Computed values

We ran LAK on chromium aluminum carbide MAX phase [P6<sub>3</sub>/mmc, no. 194] and found that its B<sub>0</sub> is 134 GPa. In the lab, it shows a bulk modulus of 166 GPa (anvil cell compression).
When ferroelectric sodium nitrite is calculated with r2SCAN, harmonic, the highest vibrational frequency at Γ including longitudinal-transverse optical splitting is 1385 cm-1.
We ran BLYP on Ca2AlNbO6 [P21/c] and found that its formation energy from the elements is -3.2 eV per atom.
We ran SCAN on TiCl4 [P21/c] and found that its mean atomic volume is 31 Å³/atom. Experimentally, it has a volume of 29.62 Å³/atom (150 K, diffraction).